## Ac2PtHg4In4 (space group P4/mmm, #123)
r2SCAN results
volume per atom: 26.9 Å^3/atom

## K2TiSe3 (space group C2/c, #15)
r2SCAN+rVV10 results
volume per atom: 29.3 Å^3/atom

## BaSiTeO6 (space group P312)
r2SCAN results
volume per atom: 14.0 Å^3/atom

## Mo2TcC (space group R-3m, #166)
r2SCAN results
volume per atom: 13.0 Å^3/atom

## La3Th (space group Pm-3m, #221)
r2SCAN+rVV10 results
volume per atom: 33.9 Å^3/atom

## YPt5P (space group P4/mmm, #123)
r2SCAN results
volume per atom: 16.4 Å^3/atom

## Sr2LaAlO5 (space group Pna2_1, #33)
r2SCAN results
volume per atom: 14.6 Å^3/atom

## Be2PN3 (space group Imm2, #44)
r2SCAN results
volume per atom: 7.8 Å^3/atom

## rock-salt SnSb (space group Fm-3m)
r2SCAN+rVV10 results
volume per atom: 28.4 Å^3/atom
lab value: volume 28.79 Å³/atom (diffraction)

## Rh4Be7 (space group P-6m2, #187)
r2SCAN results
volume per atom: 10.2 Å^3/atom

## CsLuCdTe3 (space group Cmcm)
r2SCAN results
volume per atom: 37.5 Å^3/atom
lab value: volume 36.40 Å³/atom (293 K, diffraction)

## ZrTiS6 (space group Pm, #6)
r2SCAN+rVV10 results
volume per atom: 19.8 Å^3/atom

## MgHgSe2 (space group I-42d, #122)
r2SCAN+rVV10 results
volume per atom: 27.4 Å^3/atom

## WReSb (space group F-43m)
r2SCAN results
volume per atom: 19.4 Å^3/atom

## SrAlSbTe (space group P3m1)
r2SCAN results
volume per atom: 33.6 Å^3/atom

## TlCrSnS4 (space group P2/m)
r2SCAN+rVV10 results
volume per atom: 23.9 Å^3/atom

## KGaGe (space group P6_3/mmc, #194)
PBE results
volume per atom: 29.2 Å^3/atom

## CsBTeS (space group C2/m, #12)
r2SCAN+rVV10 results
volume per atom: 34.8 Å^3/atom

## NaMn2SbSe (space group I4mm, #107)
r2SCAN results
volume per atom: 25.8 Å^3/atom

## Mg2MnAs2 (space group P-3m1, #164)
r2SCAN+rVV10 results
volume per atom: 20.5 Å^3/atom

## YPdH3 (space group Cmcm, #63)
r2SCAN results
volume per atom: 10.3 Å^3/atom

## BeS (beryllium sulfide) (space group P6_3mc, #186)
rev-vdW-DF2 results
volume per atom: 14.4 Å^3/atom

## Li2MgCl4 (space group Imma)
r2SCAN results
volume per atom: 20.2 Å^3/atom

## CsBiMo2O8 (cesium bismuth molybdate) (space group P-3m1, #164)
r2SCAN results
volume per atom: 22.0 Å^3/atom

## Ca2YOF5 (space group Imm2, #44)
r2SCAN results
volume per atom: 13.3 Å^3/atom

## Ba(SCN)2 (space group Pnnm)
PBEsol results
volume per atom: 22.6 Å^3/atom
lab value: Ba(SCN)2 (C2/c): volume 21.29 Å³/atom (diffraction)

## famatinite Cu3SbS4 (space group I-42m)
r2SCAN+rVV10 results
volume per atom: 19.1 Å^3/atom
lab value: volume 19.55 Å³/atom (diffraction)

## Ti2NbH2 (space group I4/mmm, #139)
r2SCAN results
volume per atom: 11.2 Å^3/atom

## CaB6 (calcium hexaboride) (space group Pm-3m, #221)
HSE06 results
volume per atom: 10.1 Å^3/atom
lab value: volume 10.17 Å³/atom (diffraction)

## Na2BaMgV2O8 (space group P-3, #147)
r2SCAN results
volume per atom: 13.3 Å^3/atom

## RbLa2CuTeSe3 (space group Cmcm)
r2SCAN results
volume per atom: 31.4 Å^3/atom

## Li2IrAs (space group F-43m, #216)
PBE results
volume per atom: 13.3 Å^3/atom